Calculated properties

compound	space group	system	theory	remark	result	measured
monoclinic Na$_{2}$CO$_{3}$	C2/m	-	GGA-PBEsol	-	lowest zone-center optical phonon frequency (negative if imaginary) -72.25 1/cm; mean high-frequency relative permittivity 2.376; direction-averaged n(0) 1.542	refractive index = 1.535 (powder)
BiSbSe$_{3}$	-	two-dimensional crystal, +2% equibiaxial in-plane strain	LDA	without LO-TO splitting	highest-frequency Γ mode without LO–TO splitting 195 1/cm	-
Ga2O3	R-3	+1.2% uniaxial strain along [0001]	GFN1-xTB (tight binding)	-	V/N 10.8 Å3/atom	unstrained Ga2O3 (C2/m): volume = 10.44 Å³/atom (273 K, diffraction)
cubic PbSiO$_{3}$	Pm-3m	-	r²SCAN	-	K$_{0}$ 236 GPa	PbSiO3 (P2/c): bulk modulus = 52 GPa (synchrotron X-ray diffraction in a diamond anvil cell with helium)
trigonal ZrHf$_{2}$O$_{6}$	P-3m1	-	GGA-PBEsol	-	enthalpy of formation -3.51 eV/atom	-
trigonal ZrSe$_{2}$	P-3m1	-	vdW-DF-cx	-	Voigt–Reuss–Hill shear modulus 29.16 GPa; polycrystalline Young's modulus (Hill) 70.22 GPa; elastic modulus C$_{11}$ 118.6 GPa; elastic modulus C$_{12}$ 24.85 GPa; elastic modulus C$_{13}$ 12.75 GPa; elastic modulus C$_{33}$ 50.94 GPa	-
Lu2GaAlO6	Cm	-	r2SCAN+rVV10	-	calculated band gap E$_{g}$ 3.95 eV	-
Sn5MgSe6	P4mm	-	rev-vdW-DF2	-	enthalpy of formation -0.42 eV/atom	-
hexagonal AlN	P-6m2	-	r2SCAN+rVV10	-	ρ$_{calc}$ 2.872 g/cm^3; mean nearest-neighbour (NN) spacing 1.806 Å; lattice parameter a 3.128 Å; c-axis length 5.596 Å; ⟨d⟩ from the Al site to its 3 NNs 1.806 Å	AlN (hexagonal, P63mc): density = 3.26 g/cm³ (theoretical)
trigonal YLaO$_{3}$	P-3m1	+1.2% (0001) biaxial strain	LDA	-	lowest zone-center optical phonon frequency (negative if imaginary) 77.10 1/cm; mean high-frequency relative permittivity 4.774; direction-averaged n(0) 2.185; birefringence (n$_{e}$ − n$_{o}$) -0.005	-
tetragonal PdRuFe$_{2}$	P4/mmm	in the Fe$_{2}$CoPd lattice	GGA-PBE	-	density of states N(E) averaged over approximately E$_{F}$ ± 0.2 eV 1.246 states/eV per atom; Fermi-surface average of v$_{F}$ 2.639 10⁵ m/s; spin polarisation in the vicinity of the Fermi level -18.45 %; maximum spin magnetic moment on a single atom 2.403 μ_B	-
orthorhombic NbMoCN	Pmm2	-	PET-MAD-S 1.6 (machine-learned potential)	-	lowest zone-center optical phonon frequency (negative if imaginary) 186.6 1/cm	-
trigonal Cd$_{2}$Cl$_{3}$Br	P3m1	-	LDA	-	K$_{0}$ 30 GPa	-
rhombohedral AlYO$_{3}$	R32	ε_[1-100] = +1.2%, uniaxial	GGA-PBEsol	-	lowest zone-center optical phonon frequency (negative if imaginary) 122.7 1/cm	-
CdBe2Te3	C222	-	GGA-PBEsol	-	calculated E$_{g}$^dir 1.591 eV	-
hexagonal GaN	P6$_{3}$/mmc	starting prototype: NiAs	HSE06@PBE	-	calculated E$_{g}$^dir 2.400 eV	GaN (2H, P63mc): band gap = 3.4 eV